Simulation summary

crystal, space group, system, functional, calculated energy gap [eV], experimental value
Au3CuIn, No. 59, -, HISS, 0.00, -
SrIrZn2, R-3m, "(10-10) surface, 9.9 Å film", r2SCAN meta-GGA, 0.00, -
Mg4La4N4SO3, No. 8, -, DFT (PBEsol), 0.81, -
NbNiB2, No. 62, "(001) slab, 12.2 Å thick layer", HSE06 hybrid DFT, 0.00, -
Sc2HfIn, No. 123, -, HSE06 hybrid DFT, 0.00, -
Hf4RuRh3, No. 139, "(100) slab, 11.3 Å thick layer", HISS, 0.00, -
In5NP4, R3m, "(11-20) surface, 8.1 Å film", vdW-DF3-opt2, 0.81, -
Zr2NiAsP, No. 194, "(11-20) slab, 7.6 Å thick layer", HSE12, 0.00, -
B8 BaO, -, "(11-20) slab, 7.5 Å thick layer", HSE06 hybrid DFT, 1.89, bulk BaO (Fm-3m): band gap = 3.9 eV
In2Sb3GaTe9, No. 8, -, rev-vdW-DF2, 0.00, -
NaAcTe2, -, "(11-20)-cut slab, parent-cubic {110} orientation, thickness of about 9 Å, with replacement of the outermost actinium by lanthanum", DFT (PBEsol), 1.63, -
SrAu2SnS4, No. 23, "(010) slab, 7.6 Å thick layer", HSE06 hybrid DFT, 2.47, -
MgCd2S2Se, No. 44, "(100) slab, 8.3 Å thick layer", HSE06 hybrid DFT, 2.95, -
Nb7Mo, No. 139, "(100) slab, 11.5 Å thick layer", r2SCAN+D3(BJ)-ATM, 0.00, -
TiGeO4, No. 119, "(100) slab, 5.6 Å thick layer", DFT (PBEsol), 2.27, -
TaGe, No. 198, "(001) slab, 5.1 Å thick layer", HSE12, 0.00, -
Pd2Se3, Cmcm, -, HSEsol, 1.01, -
W2CrPdN, No. 123, -, HSE06 hybrid DFT, 0.00, -
β-AgGaO2, -, "(010) slab, 7.1 Å thick layer", r2SCAN+rVV10+SOC, 0.93, "bulk AgGaO2 (β, cristobalite structure, Pna21): band gap = 2.18 eV"
SrTe, No. 194, "(10-10) slab, 11.9 Å thick layer", HISS+SOC, 2.69, bulk SrTe (Fm-3m): smallest direct gap = 3.6 eV (optical spectroscopy)
Hg2Mg3Se3Te2, Cm, -, HSE06 hybrid DFT, 1.40, -
V3PtN, No. 12, -, DFT (PBEsol), 0.00, -
Zr6AuAg, No. 139, -, r2SCAN meta-GGA, 0.00, -
Ti2V10CrMo3, No. 47, -, HISS, 0.00, -